DFT results

4H-SiC [#186], ε_biax = -3.6% in the (0001) plane, all other strains zero by HSE06@PBE => calculated lowest direct bandgap 4.288 eV [experimental value: unstrained SiC (3C, F-43m): smallest direct gap = 6.0 eV (298 K)]
InScN2 [#166] by GW (G0W0 from PBE) => calculated lowest direct bandgap 3.007 eV
InSe, 2D sheet by PW91+SOC => calculated lowest direct bandgap 2.117 eV
TiSiO4 [P63mc], on the lattice of SnSiO4 by PBE0+D3(BJ)-ATM => calculated lowest direct bandgap 6.086 eV
WMo3S8, sheet, +4.5% uniaxial strain along a shortest lattice vector, other dimensions held by HSE06@PBE => calculated lowest direct bandgap 1.934 eV
AlPS4 [#112], ε_biax = +2.4% in the (001) plane, all other strains zero by HSE => calculated lowest direct bandgap 3.994 eV
Y2GaInN4 [#111], ε_biax = -0.75% in the (100) plane by PBE0@PBE => calculated lowest direct bandgap 2.221 eV
AlIn2As3 [#119] by HSE => calculated lowest direct bandgap 0.884 eV
tetragonal SiS2 [#122], -3% axial strain in the [100] direction by r²SCAN => calculated lowest direct bandgap 3.590 eV
Cd2CaP2 [#164], ε_biax = +1% in the (0001) plane by GLLB-SC => calculated lowest direct bandgap 1.723 eV [experimental value: unstrained Cd2CaP2 (P-3m1): band gap = 1.58 eV (powder, photoluminescence)]
TiZrZn2O6 [#12] by GGA-PBE => calculated lowest direct bandgap 2.531 eV
MoWS4 [#6], ε_biax = +1.5% in the (001) plane by HSE06@PBE => calculated lowest direct bandgap 2.147 eV [experimental value: unstrained Mo0.5W0.5S2 (alloy, 2H, P63/mmc): smallest direct gap = 1.94 eV (80 K, reflectance spectroscopy)]
hexagonal CdSe by GW (G0W0 from PBE) => calculated lowest direct bandgap 1.353 eV [experimental value: band gap = 1.75 eV (wurtzite, 300 K)]
Cd2MgO3 [#156], under 16 GPa by GGA-PBE => calculated lowest direct bandgap 0.264 eV
rutile HfO2 by GGA-PBE => calculated lowest direct bandgap 3.982 eV [experimental value: HfO2 (phase not stated): smallest direct gap = 5.9 eV]
Ti2SrBaO6 [#38] by DFT-LDA => calculated lowest direct bandgap 2.131 eV [experimental value: Ti2SrBaO6 (alloy, Pm-3m): smallest direct gap = 3.96 eV (film, optical transmittance)]
HgPdO2 [#14] by GGA-PBEsol => calculated lowest direct bandgap 1.050 eV
Sn2MgCdO6 [#146], ε_biax = +2.4% in the (11-20) plane by GGA-PBE => calculated lowest direct bandgap 1.562 eV
ScSbSe2Te [#160] by HSE => calculated lowest direct bandgap 0.754 eV
double perovskite WMgSr2O6 [#87] by HSEsol => calculated lowest direct bandgap 4.301 eV [experimental value: optical gap = 3.6 eV (at room temperature, from the onset of optical absorption)]
MoWSe3Te [#156], -0.75% axial strain in the [11-20] direction by PBE0 => calculated lowest direct bandgap 1.894 eV
LaMg4NaSb4 [#10] by HSE06@PBE => calculated lowest direct bandgap 0.934 eV
Bi2Te3 [#166], ε_biax = +1.6% in the (0001) plane by DFT-LDA (remark: doubtful: the gap is so narrow that the bands may be crossed or inverted) => calculated lowest direct bandgap 0.066 eV [experimental value: unstrained Bi2Te3 (R-3m): smallest direct gap = 0.18 eV]
SnTiO4 [#65] by B3PW91 => calculated lowest direct bandgap 3.502 eV
AlGaCu2O4 [#164], ε_biax = -3% in the (0001) plane by GGA-PBEsol => calculated lowest direct bandgap 2.204 eV
NbBiZn2N4 [#6] by PBE0@PBE => calculated lowest direct bandgap 2.578 eV
SnHfPb2O6 [#107], in the Pb2HfTiO6 lattice by GGA-PBEsol => calculated lowest direct bandgap 2.749 eV
HfSeS, 2D sheet by HSE06@PBE => calculated lowest direct bandgap 2.574 eV
Al3PAs2 [Imm2], -2% uniaxial strain along [010] by PBEsol+SOC => calculated lowest direct bandgap 1.485 eV
PtTiS2Se2 [#12] by r2SCAN+rVV10 (remark: doubtful: the gap is so narrow that the bands may be crossed or inverted) => calculated lowest direct bandgap 0.287 eV
CsPbI3 [I4/mcm], +2.4% uniaxial strain along [100] by HSE06@PBE => calculated lowest direct bandgap 1.853 eV
SnSiO4 [#65] by HSE => calculated lowest direct bandgap 3.999 eV